DFT results

Formula, Space group, System, Method, Remark, Result, expt.
HfSnO4, C2/c, -, revTPSS, doubtful: it includes the strain energy of another functional's geometry, formation enthalpy -2.57 eV per atom, -
rhombohedral nickel carbide, -, -, DFT (r2SCAN), -, average volume per atom 9.6 Å^3/atom, -
CaMgAgY, F-43m, +3.6% uniaxial strain along [110], optB88-vdW, -, lowest zone-center optical phonon frequency (negative if imaginary) 73.06 cm-1, -
Ba3SrPt2I2, Pm, -, DFT-PBEsol, -, mass density 6.936 g cm⁻³; ⟨dNN⟩ 3.205 Å; cell parameter a 6.393 Å; b lattice parameter 4.634 Å; lattice constant c 9.380 Å; β angle of the conventional unit cell 99.82 deg, -
Mg2SbH, P4/nmm, -, hybrid DFT (HSE06), doubtful: it includes the strain energy of another functional's geometry, formation enthalpy -0.24 eV per atom, -
ordered Sc0.5Al0.5N, Pmn2_1, -, DFT (r2SCAN), -, mass density 3.376 g cm⁻³; ⟨dNN⟩ 1.944 Å; cell parameter a 3.253 Å; b lattice parameter 6.716 Å; lattice constant c 4.501 Å; average distance from the Al site to its 4 nearest neighbors 1.918 Å, -
Mg3N2, P63/mmc, -, DFT (r2SCAN), -, lowest zone-center optical phonon frequency (negative if imaginary) 143.3 cm-1, -
In3Al3P5Bi, Cm, -, hybrid DFT (HSE06), -, average volume per atom 24.7 Å^3/atom, -
Sr2MgAlIn2, Cm, -, MACE-MPA-0 (machine-learned potential), -, "polycrystalline shear modulus in the Voigt-Reuss-Hill approximation 20.07 GPa; VRH-averaged elastic modulus E 49.79 GPa; frequency of the highest optical mode at Γ in the computed cell 212.3 cm-1; alloy formation enthalpy from the Cm parent compounds Sr2MgIn3 and Sr2MgAl3 -3.394 meV per atom; νH 0.240; speed of sound (longitudinal, polycrystalline) 3.675 km s⁻¹", -
SrCaCu2Si2, P4mm, -, PET-OMat-S (machine-learned potential), -, average volume per atom 20.7 Å^3/atom, -
Zn2Cu, P4/nmm, -, DFT (r2SCAN), -, cell parameter a 2.809 Å; lattice constant c 9.961 Å; mass density 8.208 g cm⁻³; ⟨dNN⟩ 2.557 Å; shortest Cu–neighbor distance in the first coordination shell 2.481 Å; longest Cu bond length in the first coordination shell 2.809 Å, "Zn2Cu (danbaite, cubic): density 7.36 g/cm³ (calculated from cell, X-ray)"
TiNbC2, Pmm2, -, DFT (r2SCAN), without LO-TO splitting, highest-frequency Γ mode without LO–TO splitting 579 cm-1, -
HgCd2Se3, Cc, -, PET-OMat-S (machine-learned potential), -, formation enthalpy -0.48 eV per atom, -
Ca2CuAuZn4Sn2, Amm2, -, PET-OMAD-S (machine-learned potential), -, formation enthalpy -0.34 eV per atom, -
GaAl3Sb3As, Pmm2, -, LAK, -, average volume per atom 28.9 Å^3/atom, -
ordered MgSe0.125Te0.875, P3m1, -, PET-OMat-S (machine-learned potential), -, formation enthalpy -0.92 eV per atom, -
MgO (magnesium oxide), Fm-3m, uniaxially strained by +2.25% along [111], DFT-PBEsol, -, average volume per atom 9.5 Å^3/atom, "unstrained MgO (Fm-3m): volume 9.34 Å³/atom (300 K, diffraction)"
In5Al2Sb7, R3m, -, hybrid DFT (HSE06), -, "calculated direct gap Eg,dir 0.711 eV; harmonic mean of the directional hole effective masses 0.100 m₀", -
CdZn3Se3Te, Cm, "ε = +3% along [001], all other strain components zero", DFT-PBEsol, -, strain energy per atom 5.582 meV per atom; longitudinal stress in uniaxial tension (+) or compression (−) 2.342 GPa, -
Ca4BiS2I, I4/mmm, -, DFT (r2SCAN), -, mass density 4.034 g cm⁻³; ⟨dNN⟩ 3.031 Å; cell parameter a 6.113 Å; lattice constant c 12.34 Å; average nearest-neighbor distance around S (CN = 6) 3.067 Å, -
Ga2BAs3, I-4m2, -, hybrid DFT (HSE06), -, calculated band gap Eg 1.35 eV, -
RbK4AuSb2, R-3m, -, SevenNet-0+D3(BJ) (machine-learned potential), -, c44 4.15 GPa; νH 0.319, -
CaAuSi, P4/nmm, lattice parameters set to CaRhSi values, hybrid DFT (HSE06), -, calculated band gap Eg 0.00 eV, -
ScAl3N4, Pm, -, DFT (r2SCAN), -, average volume per atom 11.3 Å^3/atom, -
CaPdZnGa, R3m, -, hybrid DFT (HSE06), doubtful: it includes the strain energy of another functional's geometry, formation enthalpy -0.60 eV per atom, -
LaLiSTe, R-3m, +0.75% biaxial strain in the (10-10) plane, DFT (r2SCAN), -, strain energy per atom 0.648 meV per atom; average in-plane stress (tensile positive) 0.492 GPa, -
MgScNO, P4/mmm, -, PET-MAD-S 1.6 (machine-learned potential), -, average volume per atom 10.5 Å^3/atom, -
La2CrCoO6, R-3, -, r2SCAN+rVV10, "doubtful: the run may have ended in a false, metastable or unconverged electronic or spin state", largest single-site spin moment (m_max) 2.969 μ_B, -
WRhCu4, F-43m, -, DFT-PBEsol, -, bulk modulus K 235 GPa, -
LaAgCuIn3, P-6m2, -, PET-MAD-S 1.6 (machine-learned potential), -, lowest zone-center optical phonon frequency (negative if imaginary) 49.48 cm-1, -
Na4H4TeS3, Cm, -, DFT (r2SCAN), -, harmonic mean of the directional hole effective masses 1.002 m₀, -
Ga2B2As3Sb, R3m, lattice parameters set to Ga2B2P3Sb values, hybrid DFT (HSE06), -, calculated band gap Eg 0.89 eV, -